First-principles data

When AlBPSb [P3m1] is calculated with PBEsol on HSE06 bands with spin–orbit coupling, the directionally averaged electron mobility at 300 K is 634.4 cm² V⁻¹ s⁻¹, the μ_e,ab (300 K) is 565.5 cm² V⁻¹ s⁻¹, the electron mobility along the c axis at 300 K is 772.0 cm² V⁻¹ s⁻¹, the μ_n (∥ stress, 300 K) is 772.0 cm² V⁻¹ s⁻¹, the mean transverse electron mobility (⊥ to the loading axis, 300 K) is 565.5 cm² V⁻¹ s⁻¹ and the hole mobility μ_h at 300 K (averaged over directions) is 1153 cm² V⁻¹ s⁻¹.
We ran DFT (PBEsol) on bcc wolfram ((111) plane strained biaxially by +2%) and found that its atomic volume is 16 Å³ per atom. As measured, unstrained W (Im-3m) has a volume of 15.85 Å³/atom (298 K, diffraction).